Computed values

AM05 gives NaCu2 in Fd-3m a calculated bandgap energy of 0.0 eV. optB86b-vdW gives Ti3TaSi8 in C222 an E_f of -0.5 eV/atom. PBE+D3(BJ) predicts that Al4SeS3 in P3m1 has an a-axis lattice constant of 3.592 Å, a unit-cell parameter c of 15.87 Å, a mass per unit volume of 2.651 g/cm^3 and a mean nearest-neighbour (NN) spacing of 2.348 Å. HSE06@PBE predicts that GaBP2 in P-4m2 (Pmm2 order with 33% unlike pairs) has a calculated bandgap energy of 1.1 eV. LAK predicts that WAg in Pm-3m has an atomic volume of 17 Å³ per atom. HSE predicts that MoVS4 in P-6m2 has a maximum spin magnetic moment on a single atom of 0.988 Bohr magnetons. r²SCAN predicts that Ba2ZrSnO6 in P4/mmm has a calculated bandgap energy of 4.0 eV. Experimentally, BaZr0.5Sn0.5O3 (alloy, Pm-3m) has a band gap of 4.2 eV (UV-vis diffuse reflectance at room temperature). r²SCAN gives ordered Zr0.5Ti0.5O2 in Cmmm a calculated Eg (direct) of 2.612 eV. In the lab, Zr0.5Ti0.5O2 (alloy, Pbcn) shows a band gap of 3.65 eV (diffuse reflectance at room temperature). LDA gives MnCoB2 in Pmn2_1 an electronic DOS in a window of about ±0.2 eV centered on the Fermi energy of 0.572 states/eV per atom, a spin polarization P close to the Fermi level of -42.03 % and a maximum spin magnetic moment on a single atom of 1.467 Bohr magnetons. LDA gives Ba3Au2 in R-3 ((0001) biaxial strain, ε = -2%) an electronic DOS in a window of about ±0.4 eV centered on the Fermi energy of 0.844 states/eV per atom. Stillinger-Weber (force field) predicts that ordered Cd0.8Zn0.2Te in R3m has a single-crystal elastic constant C44 of 17.21 GPa, a Hill-averaged Poisson ratio of 0.307, a vL (polycrystal) of 3.502 km s⁻¹, an aggregate shear-wave velocity VS of 1.847 km s⁻¹ and a Debye temperature from elastic constants of 192.2 K. GGA-PBE predicts that antiperovskite Fe3PdN has an a-axis lattice constant of 3.858 Å, a mass per unit volume of 8.326 g/cm^3, a mean nearest-neighbour (NN) spacing of 2.089 Å, a shortest N–X distance (X in the first shell) of 1.929 Å and a longest N bond length in the first coordination shell of 1.929 Å. Experimentally, Fe3PdN (Pm-3m) has a = 3.866 Å (perovskite-like, M on 1a corner site). rVV10 gives gallium nitride in P6_3/mmc a calculated bandgap energy of 1.1 eV. In the lab, GaN (P63mc) shows a band gap of 3.36 eV (bulk). GGA-PBEsol predicts that ordered AlSb0.25As0.75 in P-43m has a conduction-band effective mass of 0.15 m_0. GGA-PBEsol predicts that ordered Cd0.5Zn0.5S in P3m1 has a total (electronic + ionic) dielectric constant of 9. GGA-PBEsol gives SrCd2CO in P3m1 an E_f of -0.3 eV/atom. PET-OMat-S+D3(BJ) (machine-learned potential) gives Ba3SrNb2O9 in P6_3/mmc ((0001) biaxial strain, ε = -0.75%) an atomic volume of 17 Å³ per atom. In experiments on unstrained Ba3SrNb2O9 (P63/mmc), the volume is 16.33 Å³/atom (diffraction). GGA-PBEsol gives B2 TiZn in Pm-3m (-0.8% biaxial strain in the (001) plane) an atomic volume of 15 Å³ per atom. GGA-PBE gives TiMoH in Cm (uniaxial strain ∥ [001]: -3%, transverse dimensions constant) an electronic DOS in a window of about ±0.2 eV centered on the Fermi energy of 0.691 states/eV per atom and a mean magnitude of the group velocity on the Fermi surface of 3.726 10⁵ m/s. r2SCAN+D4 predicts that orthorhombic silicon disulfide ((001) biaxial strain, ε = +2.4%) has an atomic volume of 26 Å³ per atom. Experimentally, unstrained SiS2 (Ibam) has a volume of 24.96 Å³/atom (diffraction). r²SCAN gives TiNbGe2 in R-3m (remark: doubtful: it includes the strain energy of another functional's geometry) an E_f of -0.4 eV/atom. r²SCAN predicts that LiMgF3 in Pm-3m has an atomic volume of 9 Å³ per atom. SevenNet-0 (machine-learned potential) predicts that AlC2N in P2221 has an E_f of 0.3 eV/atom. GGA-PBEsol gives ordered PtGe0.5Si0.5 in Pmn2_1 ((010) biaxial strain, ε = +2%) an a-axis lattice constant of 3.699 Å, a b-axis length of 5.582 Å, a unit-cell parameter c of 6.121 Å, a mass per unit volume of 12.90 g/cm^3, a mean nearest-neighbour (NN) spacing of 2.450 Å and a shortest Pt–X distance (X in the first shell) of 2.415 Å. r2SCAN+D3(BJ)-ATM predicts that ordered GaSe0.625S0.375 in P3m1 ((0001) biaxial strain, ε = +1%) has a calculated Eg (direct) of 1.362 eV. GGA-PBEsol predicts that ordered CdSe0.5Te0.5 in R3m has an atomic volume of 31 Å³ per atom. GGA-PBEsol gives Sc4AlInN6 in C2/m (-0.5% uniaxial strain along [010]) a calculated bandgap energy of 0.9 eV. GGA-PBEsol predicts that cubic BaSnO3 in Pm-3m (+2% biaxial strain in the (111) plane, other dimensions held) (remark: doubtful) has a calculated Eg (direct) of 0.808 eV. As measured, unstrained BaSnO3 (Pm-3m) has a smallest direct gap of 3.5 eV (single crystal, onset of direct absorption, approximate, ellipsometry). LDA predicts that In3B3N5P in P3m1 has an electronic DOS in a window of about ±0.4 eV centered on the Fermi energy of 0.173 states/eV per atom. r2SCAN+D3(BJ) gives NbW3Se8 in Pmm2 (uniaxial [100] strain of -2%) an atomic volume of 21 Å³ per atom. GGA-PBE predicts that HfNb2TiC4 in C2/m ((001) biaxial strain, ε = +1.2%) has a calculated bandgap energy of 0.0 eV. PBE+D3(BJ) gives a sheet of In3GaTe4 (-1.5% biaxial strain in its plane) a calculated bandgap energy of 1.5 eV.